Computed values

Zn<sub>2</sub>Si (Fm-3m) by WC → average volume per atom 16.5 Å³ per atom
KCdSbCl6 (P312) by r2SCAN meta-GGA → average volume per atom 31.0 Å³ per atom
In<sub>2</sub>Al<sub>5</sub>GaTe<sub>2</sub>Se<sub>2</sub>S<sub>4</sub> (Cm) by PET-OMAD-S+D3(BJ) (machine-learned potential) → average volume per atom 23.8 Å³ per atom
Pb<sub>2</sub>SrCaTe<sub>4</sub> (P2/m) by DFT (PBEsol) → average volume per atom 33.8 Å³ per atom
BaGe<sub>3</sub>Te<sub>4</sub> (Pm) by PET-OMat-S (machine-learned potential) → average volume per atom 32.6 Å³ per atom
YRhGe (Pnma) by r2SCAN meta-GGA → average volume per atom 18.7 Å³ per atom
ordered Ta<sub>0.375</sub>Nb<sub>0.625</sub> (Im-3m) by PET-OMat-S (machine-learned potential) → average volume per atom 18.3 Å³ per atom
zincblende BeSe (F-43m) by DFT (PBEsol) → average volume per atom 16.9 Å³ per atom
PtCuO2 (R-3m) by DFT (PBEsol) → average volume per atom 10.9 Å³ per atom
TlInCuCl<sub>2</sub>Br<sub>2</sub> (Cmcm) by DFT (PBEsol) → average volume per atom 25.2 Å³ per atom
SrSiO<sub>3</sub> (Pm-3m) by SevenNet-l3i5 (machine-learned potential) → average volume per atom 10.1 Å³ per atom; vs expt.: SrSiO3 (C2/c): volume 14.87 Å³/atom (293 K, diffraction)
CdSn<sub>3</sub>At<sub>8</sub> (Pm) by r²SCAN+rVV10 → average volume per atom 41.8 Å³ per atom
Li<sub>2</sub>AlBSe<sub>4</sub> (C2) by HSE06 hybrid DFT → average volume per atom 20.4 Å³ per atom
KVN<sub>2</sub> (I4<sub>1</sub>/amd) by MACE-MPA-0 (machine-learned potential) → average volume per atom 17.7 Å³ per atom
NaGeP (P6<sub>3</sub>mc) by r²SCAN+rVV10 → average volume per atom 21.3 Å³ per atom
Sn<sub>2</sub>SiSe<sub>3</sub>S (Cm) by r2SCAN meta-GGA → average volume per atom 30.4 Å³ per atom